DFT results

BaCa3Pd [I4mm] by GGA-PBEsol -> cell volume per atom 37.8 Å3/atom
VTaNbC3 [P-3m1] by PET-OMat-S (machine-learned potential) -> cell volume per atom 10.6 Å3/atom
AgHg2GaTe4 [I-42m], -1.2% (001) biaxial strain by r2SCAN meta-GGA -> cell volume per atom 32.8 Å3/atom
ordered Ge0.125Si0.875 [P-43m], +2.4% uniaxial deformation along [111] by MACE-MPA-0 (machine-learned potential) -> cell volume per atom 21.1 Å3/atom
NiTaO4 [I-4m2] by r2SCAN+rVV10 (remark: doubtful: a missing or small moment may come from starting with too little spin, or none) -> cell volume per atom 11.3 Å3/atom
In2C [P6_3/mmc] by r2SCAN meta-GGA -> cell volume per atom 18.9 Å3/atom
ordered In0.5Al0.25Ga0.25P0.25As0.75 [Cm] by GGA-PBEsol -> cell volume per atom 24.6 Å3/atom
Ni4N [Pm-3m] by mBEEF -> cell volume per atom 10.2 Å3/atom
Ti5TaAl2C4 [P-3m1] by AM05 -> cell volume per atom 12.6 Å3/atom
Ba2AgP [R-3m] by vdW-DF3-opt1 -> cell volume per atom 37.0 Å3/atom
YVS4 [P-1], at 3 GPa by r2SCAN+D3(BJ)-ATM+SOC -> cell volume per atom 22.1 Å3/atom
Na2GeBr4 [Cmmm] by DFT-LDA -> cell volume per atom 26.9 Å3/atom
Ga2Se2Te [C2/m] by BEEF-vdW -> cell volume per atom 26.3 Å3/atom; vs measured: Ga2Se2Te (I41md): volume = 28.26 Å³/atom (diffraction)
VNi2Si3 [P-4m2] by r2SCAN meta-GGA -> cell volume per atom 13.2 Å3/atom
CuAuSb4 [Fdd2] by r2SCAN+SOC -> cell volume per atom 24.7 Å3/atom
ordered PtAl0.5Ga0.5Ge [P-4m2] by PET-OMat-S (machine-learned potential) -> cell volume per atom 18.1 Å3/atom
HgSnSeTe [P3m1] by r2SCAN meta-GGA -> cell volume per atom 34.8 Å3/atom
Heusler FeCo2Sn by PET-OMat-S (machine-learned potential) -> cell volume per atom 13.4 Å3/atom
Kr (krypton) [P6_3/mmc], at 2 GPa by HSE06+D3 -> cell volume per atom 38.1 Å3/atom
TiC [P6/mmm] by GGA-PBEsol -> cell volume per atom 10.3 Å3/atom; vs measured: TiC (Fm-3m): volume = 10.13 Å³/atom (diffraction)
Zn4HgO5 [I4/m] by DFT-LDA -> cell volume per atom 10.2 Å3/atom
FeIr3 [I4/mmm] by r2SCAN meta-GGA -> cell volume per atom 13.8 Å3/atom
Ag2PSe4 [I-42m] by SevenNet-l3i5 (machine-learned potential) (remark: doubtful: it relaxed to a cell whose proportions differ from the given one's by over 8%) -> cell volume per atom 28.9 Å3/atom
Si4CGe3 [Amm2], at 9 GPa by GGA-PBEsol -> cell volume per atom 16.9 Å3/atom